RhF3 (R-3c): calculated and measured properties

Lattice constant c. Experiment gives 13.579 Å (diffraction), 13.579 Å (VF3 type), 13.58 Å (VF3 type) and 13.65 Å (D0_12). Calculations give 13.57 Å with GGA-PBEsol, 13.6 Å with r²SCAN and 13.77 Å with GGA-PBE.